crystal; space group; theory; volume [Å³/atom]; lab value
orthorhombic RbPSe6; Pca21, #29; HSEsol; 28.8; volume = 28.92 Å³/atom (293 K, diffraction)